Simulation summary

rock-salt CaSe [No. 225], -1.2% [111] uniaxial strain by DFT-LDA → volume 24.5 Å³/atom
Mo4S6TeSe, 2D sheet, +3% in-plane biaxial strain by HSE → computed band gap 1.60 eV
cubic perovskite YAlO3 [Pm-3m] by GGA-PBEsol → volume 9.9 Å³/atom [measured: YAlO3 (P63/mmc): volume 12.34 Å³/atom (diffraction)]
ilmenite-type KSbO3 by GGA-PBEsol → lattice constant a 5.400 Å, lattice constant c 18.21 Å, density 4.525 g/cm³, mean distance to the nearest neighbour 2.117 Å, shortest distance from K to another atom 2.575 Å [measured: a = 5.361, c = 18.211 Å (diffraction)]
HfSi2GeO8 [No. 8] by GGA-PBE → electron effective mass 0.53 m_e
Zn3PAs [No. 67], at 8 gigapascals by GGA-PBEsol → computed band gap 0.00 eV
VFeO4 [No. 65] by GGA-PBEsol → lattice constant a 6.277 Å, lattice constant b 6.313 Å, lattice constant c 2.764 Å, density 5.179 g/cm³, mean distance to the nearest neighbour 1.870 Å [measured: VFeO4 (P-1): density 3.68 g/cm³]
hexagonal-diamond Ge, +3.6% biaxial strain in (10-10), no Poisson relaxation by r²SCAN (remark: without LO-TO splitting) → highest zone-center phonon 278 cm-1 [measured: unstrained Ge (4-layer polytype, P63/mmc): highest zone-centre phonon 299 cm⁻¹ (powder, Raman)]
GeC, 2D sheet, uniaxial strain of +1.6% parallel to the shortest primitive vector by PET-MAD-S 1.6 (machine-learned potential) (remark: without LO-TO splitting) → highest zone-center phonon 831 cm-1
ZrSe2, 2D sheet by PET-OMAD-S (machine-learned potential) → lowest optical phonon at the zone centre (negative if imaginary) 112.6 cm⁻¹
PdPtSi2 [No. 11], strained +2.25% in shear between [010] and [001] by GGA-PBE → density of states within about 0.2 eV of the Fermi level 0.254 states/eV per atom, energy relative to the unstrained cell 1.955 meV/atom, shear stress 1.817 GPa
GaInSe3 [No. 155] by DFT-LDA (remark: doubtful) → density of states within about 0.2 eV of the Fermi level 0.032 states/eV per atom
VNbHf2N4 [No. 12], +0.8% [010] uniaxial strain by GGA-PBEsol → longest distance from N to its first shell of neighbours 2.243 Å, mean transverse strain -0.224 %
Bi4Cu3Gd3 [No. 220] by PBE+U → volume 24.4 Å³/atom
NiPtFe2 [No. 47], ε_biax = +1.5% in the (010) plane by EAM (force field) → volume 11.8 Å³/atom
Ga6GdNa [No. 123], ε_biax = -1.5% in the (110) plane by CHGNet 0.3.0 (machine-learned potential) → energy relative to the unstrained cell 0.794 meV/atom, mean in-plane stress, positive in tension -0.462 GPa